DFT results

At the hybrid DFT (HSE06) level, a tetragonal CeAu4Zn2(100) slab in I4/mmm, tetragonal (3.5 Å thick film) shows a density of states within about 0.2 eV of the Fermi level of 0.265 states/eV per atom, a spin polarisation near the Fermi level of 9.01 % and a largest spin moment on one atom of 1.039 μB.

At the DFT-LDA level, a tetragonal TiIr8(110) slab in I4/mmm, tetragonal (17.2 Å thick film) (remark: doubtful: it includes the strain energy of another functional's geometry) shows a surface energy of 3.76 J/m2.

At the MACE-MPA-0 (machine-learned potential) level, a cubic TiFeCoGa(110) slab in F-43m, cubic (6.1 Å thick film) shows a surface energy of 2.11 J/m2.

At the DFT (r2SCAN) level, triclinic Co3RhSb8 in P1, triclinic shows a volume of 20.6 Å³/atom.

According to r2SCAN+D3(BJ), the point defect P_S in orthorhombic MgCdSSe in Pmc21, orthorhombic (1/8 substitution) has a net spin moment of the cell of 1 μB and a largest spin moment on one atom of 0.451 μB.

At the r2SCAN+rVV10 level, Ge substituting for Al (site 2 of 7) in Ni4Cu3Al7 in Amm2 (7.14% Ge) shows a density of states within about 0.4 eV of the Fermi level of 0.273 states/eV per atom.

According to r2SCAN+rVV10, the point defect Al_Pt in trigonal NbSnPtS6 in P3m1, trigonal (1/4 substitution) has a lattice constant a of 3.520 Å, a lattice constant c of 17.10 Å, a mean distance from the doped site to its 6 nearest neighbours of 2.411 Å and a change in volume per atom of -0.888 %.

According to PET-MAD-S 1.6 (machine-learned potential), a monoclinic Sr2Ag2In(100) slab in C2/c, monoclinic (15.4 Å thick film) has a surface energy of 0.60 J/m2.

At the DFT (r2SCAN) level, the point defect Cr_Ag in tetragonal AgGaS2 (1/8 substitution) shows a substitution energy of 0.02 eV.

At the GW (G0W0@r2SCAN) level, orthorhombic In4AlP3Sb2 in Imm2, orthorhombic shows a computed band gap of 0.73 eV.

According to revM06, the point defect Ag_Cu in monoclinic NaCuMnSe2 in Cm, monoclinic (1/6 substitution) has a computed widest gap near the Fermi level of 3.321 eV, a computed gap between filled and empty levels of 3.321 eV, a net spin moment of the cell of 0.000 μB and a largest spin moment on one atom of 4.489 μB.

In experiments on HfPo (P63/mmc), the volume is 23.95 Å³/atom (diffraction). According to PET-MAD-S 1.6 (machine-learned potential), hexagonal HfPo in P63/mmc, hexagonal has a volume of 25.3 Å³/atom.

According to vdW-DF2, a monoclinic Au6Sn2Bi(001) slab in C2/c, monoclinic (7.0 Å thick film) (remark: doubtful: it includes the strain energy of another functional's geometry) has a surface energy of 0.28 J/m2.

At the hybrid DFT (HSE06) level, a trigonal InBSb2(11-20) slab in P3m1, trigonal (8.1 Å thick film) (remark: doubtful: this k-mesh is coarse for a metal) shows an ionization energy of 4.74 eV.

At the r2SCAN+rVV10 level, tetragonal TiW4 in I4/m, tetragonal shows a volume of 15.7 Å³/atom.

According to optB88-vdW, A15 Mo3Pt in Pm-3n has a density of states within about 0.4 eV of the Fermi level of 0.995 states/eV per atom.

At the hybrid DFT (HSE06) level, the point defect Na_Sr (15-fold site) in triclinic Sr3PtSn3 in P-1, triclinic (1/12 substitution) shows a density of states within about 0.4 eV of the Fermi level of 0.347 states/eV per atom.

At the DFT (PBEsol) level, the point defect Zr_Ti in orthorhombic TiRh5 in Cmmm, orthorhombic (1/6 substitution) shows a substitution energy of 0.06 eV.

According to MACE-MPA-0 (machine-learned potential), a monoclinic Fe4ZnGa(100) slab in C2/m, monoclinic (14.0 Å thick film) has a surface energy of 2.24 J/m2.

According to DFT (PBEsol), the neutral point defect Ti_Bi in tetragonal Ti2Pd2GaBi in I-42d, tetragonal (24-atom supercell, referenced to the pure elements) has a defect formation energy of 2.04 eV.

At the WC level, HfVGa in Imma shows a density of states within about 0.4 eV of the Fermi level of 0.939 states/eV per atom.

According to hybrid DFT (HSE06), Ti substituting for Ge in Ge2N2O in Cm (1 in 12) has a computed widest gap near the Fermi level of 4.594 eV and a computed gap between filled and empty levels of 4.594 eV.

According to DFT (r2SCAN), monoclinic In4Ga2SbP5 in C2/m, monoclinic has an energy of formation of -0.03 eV/atom.

At the DFT (r2SCAN) level, an Y-for-Ra substitution in RaAl2Te4 in I422 (1-in-4 replacement) shows a computed widest gap near the Fermi level of 1.541 eV and a computed gap between filled and empty levels of 0.000 eV.

At the DFT (PBEsol) level, the neutral point defect Vac_Nb (14-fold site) in triclinic TiNb2As in P1, triclinic (32-atom supercell, referenced to the pure elements) (remark: doubtful: it relaxed to a cell whose proportions differ from the given one's by over 8%) shows a defect formation energy of 3.00 eV.

According to DFT (r2SCAN), the neutral point defect Va_V in orthorhombic VCr3 in Cmcm, orthorhombic (32 atoms per supercell) has a density of states within about 0.4 eV of the Fermi level of 0.708 states/eV per atom.

At the hybrid DFT (HSE06) level, the (010) surface of Ag5Sn in C2/m (8.8 Å film) shows a computed band gap of 0.00 eV.

At the DFT (PBEsol) level, the (10-10) surface of Ti2ZnAl3 in P63/mmc (8.9 Å film) shows a surface energy of 1.79 J/m2.

At the DFT (r2SCAN) level, the (010) surface of Sc6ZnSe5 in C2/m (5.7 Å film) shows a work function of 3.06 eV.

According to N12, a neutral Si vacancy (site 3 of 4) in Ti3Mo2Si3 in Amm2 (32-atom cell, from the pure elements) (remark: doubtful: it includes the strain energy of another functional's geometry) has a defect formation energy of 4.26 eV.

According to HSEsol, monoclinic Hg3Zn2Se2Te3 in Cm, monoclinic has a computed smallest direct gap of 0.348 eV.

According to DFT (r2SCAN), the neutral point defect Vac_Rb (17-fold site) in monoclinic Rb2ZnAsH in P21/m, monoclinic (30 atoms per supercell) has a net spin moment of the cell of 1 μB and a largest spin moment on one atom of 0.116 μB.